Comparing methods with experiment: static dielectric constant

### rock-salt NaCl
| source | value | notes |
|---|---|---|
| r2SCAN0 | 5.49 | calculated |
| DFT (LDA) | 5.45 | calculated |
| DFT-r2SCAN | 5.5 | calculated |
| DFT-PBEsol | 5.986 | calculated |
| revPBE+D3 | 5.43 | calculated |
| DFT-HSE06 | 6.21 | calculated |
| PBE0 | 6.14 | calculated |
| DFT-PBE | 6.473 | calculated |
| measured | 5.9 | halite, at 1 MHz |
| measured | 5.62 | static |
| measured | 6 | rock salt |
| measured | 6.12 | 298 K, DC |

### β-K2CrO4
| source | value | notes |
|---|---|---|
| revPBE+D3 | 7.83 | calculated |
| r2SCAN+D3 | 6.72 | calculated |
| PBE0 | 8.76 | calculated |
| DFT-PBEsol | 8.42 | calculated |
| DFT-r2SCAN | 7.14 | calculated |
| DFT (LDA) | 7.18 | calculated |
| PBE+D3 | 7.86 | calculated |
| HSE06+D3 | 6.94 | calculated |
| measured | 7.3 | 293 K |

### Dy3Ga5O12 (Ia-3d)
| source | value | notes |
|---|---|---|
| DFT-HSE06 | 12.7 | calculated |
| revPBE | 15.3 | calculated |
| DFT-r2SCAN | 12.6 | calculated |
| DFT (LDA) | 12.6 | calculated |
| DFT-PBE | 14.4 | calculated |
| PBE0 | 12.6 | calculated |
| DFT-PBEsol | 13.3 | calculated |
| revPBE+D3 | 13.5 | calculated |
| measured | 12.15 | ceramic, at 14.6 GHz |
| measured | 12.36 | two-terminal capacitance at 1 MHz |

### NiTa2O6 (P42/mnm)
| source | value | notes |
|---|---|---|
| PBE+D3 | 32.4 | calculated |
| DFT-PBEsol | 31.4 | calculated |
| DFT-PBE | 34 | calculated |
| DFT (LDA) | 30.3 | calculated |
| r2SCAN+D3, with HSE06's ε∞ | 28.8 | calculated |
| PBEsol+U | 30.6 | calculated |
| revPBE | 36.6 | calculated |
| BLYP | 36.1 | calculated |
| measured | 25 | ceramic, at microwave frequency |

### K2O (Fm-3m)
| source | value | notes |
|---|---|---|
| DFT (LDA) | 7.87 | calculated |
| measured | 16 | at 450 MHz |

### brucite Mg(OH)2 (P-3m1)
| source | value | notes |
|---|---|---|
| DFT-PBEsol | 8.23 | calculated |
| revPBE | 5.28 | calculated |
| DFT (LDA) | 9.83 | calculated |
| DFT-r2SCAN | 7.08 | calculated |
| PBE+D3(BJ) | 7.843 | calculated |
| DFT-PBE | 6.93 | calculated |
| DFT-HSE06 | 6.54 | calculated |
| PBE0 | 6.6 | calculated |
| measured | 8.9 | brucite |
| measured | 7 | powder |

### double perovskite Ba2MgWO6
| source | value | notes |
|---|---|---|
| revPBE+D3 | 22 | calculated |
| DFT-PBE | 23.55 | calculated |
| DFT-r2SCAN | 20.63 | calculated |
| DFT-PBEsol | 22.23 | calculated |
| DFT-HSE06 | 22.5 | calculated |
| r2SCAN+D3 | 19.8 | calculated |
| PBE0 | 22.3 | calculated |
| revPBE | 27.5 | calculated |
| measured | 19 | complex perovskite, at microwave frequency |
| measured | 20 | perovskite, ceramic, microwave frequency |

### forsterite (Mg2SiO4) (Pnma)
| source | value | notes |
|---|---|---|
| r2SCANh | 6.8 | calculated |
| DFT-r2SCAN | 6.8 | calculated |
| DFT-PBEsol | 7.094 | calculated |
| DFT-HSE06 | 7.1 | calculated |
| r2SCAN0 | 6.6 | calculated |
| r2SCAN+U | 6.9 | calculated |
| measured | 6.2 | forsterite, 298 K |

### Ba2InTaO6 (Fm-3m)
| source | value | notes |
|---|---|---|
| r2SCAN0 | 23.8 | calculated |
| r2SCAN+D3(BJ)-ATM | 25.08 | calculated |
| DFT-PBEsol | 31.2 | calculated |
| DFT-r2SCAN | 26 | calculated |
| measured | 37.2 | ceramic, microwave frequency |

### α-GaN
| source | value | notes |
|---|---|---|
| DFT-HSE06 | 9.58 | calculated |
| DFT (LDA) | 10 | calculated |
| r2SCAN+D3 | 9.77 | calculated |
| DFT-PBE | 10.9 | calculated |
| r2SCAN0 | 9.15 | calculated |
| DFT-PBEsol | 10.42 | calculated |
| r2SCAN+rVV10 | 9.8 | calculated |
| PBE0 | 9.53 | calculated |
| measured | 8.9 | wurtzite, 298 K |
| measured | 9 | hexagonal, 298 K |

### SmAlO3 (Pnma)
| source | value | notes |
|---|---|---|
| DFT-r2SCAN | 19.2 | calculated |
| PBE0 | 18.6 | calculated |
| r2SCAN+D3 | 18.9 | calculated |
| DFT (LDA) | 18.5 | calculated |
| DFT-PBE | 20.4 | calculated |
| DFT-PBEsol | 19.1 | calculated |
| B3LYP | 19.6 | calculated |
| DFT-HSE06 | 18.7 | calculated |
| measured | 19 | - |
| measured | 20 | perovskite, ceramic, at microwave frequency |
| measured | 20.22 | by microwave dielectric measurement, on a dense polycrystal |

### Na2MoO4 (Fd-3m)
| source | value | notes |
|---|---|---|
| DFT-PBE | 6.633 | calculated |
| DFT-HSE06 | 6.49 | calculated |
| PBE0 | 6.47 | calculated |
| HSE06+D3 | 5.82 | calculated |
| BLYP | 7.01 | calculated |
| revPBE+D3 | 6.08 | calculated |
| r2SCAN0 | 5.91 | calculated |
| DFT-PBEsol | 6.427 | calculated |
| measured | 4.1 | ceramic, microwave, 13.394 GHz |

### jadeite (NaAlSi2O6)
| source | value | notes |
|---|---|---|
| DFT-PBE | 7.574 | calculated |
| DFT-r2SCAN | 7.1 | calculated |
| measured | 10 | jadeite, 298 K |

### alpha-quartz SiO2
| source | value | notes |
|---|---|---|
| DFT (LDA) | 4.735 | calculated |
| DFT-PBE | 4.582 | calculated |
| DFT-PBEsol | 4.642 | calculated |
| PBEsol+D3(BJ)-ATM | 4.784 | calculated |
| DFT-r2SCAN | 4.469 | calculated |
| r2SCAN+D3(BJ)-ATM | 4.505 | calculated |
| r2SCAN+rVV10 | 4.5 | calculated |
| measured | 4.5 | quartz, at 1.8 GHz |
| measured | 4.58 | quartz, single crystal, thickness direction of transducer element |
| measured | 4.3 | quartz, single crystal, low frequency |

### m-ZrO2
| source | value | notes |
|---|---|---|
| r2SCAN+rVV10 | 19.8 | calculated |
| DFT-PBEsol | 20.33 | calculated |
| PBE0 | 19.2 | calculated |
| DFT-HSE06 | 19.2 | calculated |
| DFT-r2SCAN | 20.07 | calculated |
| r2SCANh | 19.3 | calculated |
| measured | 25 | monoclinic |

### danburite (CaSi2B2O8)
| source | value | notes |
|---|---|---|
| r2SCAN+rVV10 | 6.88 | calculated |
| DFT (LDA) | 7.19 | calculated |
| r2SCAN0 | 6.65 | calculated |
| DFT-r2SCAN | 7.04 | calculated |
| PBE0 | 7.05 | calculated |
| PBE+D3 | 7.38 | calculated |
| DFT-HSE06 | 7.07 | calculated |
| DFT-PBE | 7.8 | calculated |
| measured | 6.74 | by parallel-plate capacitance, on a single crystal |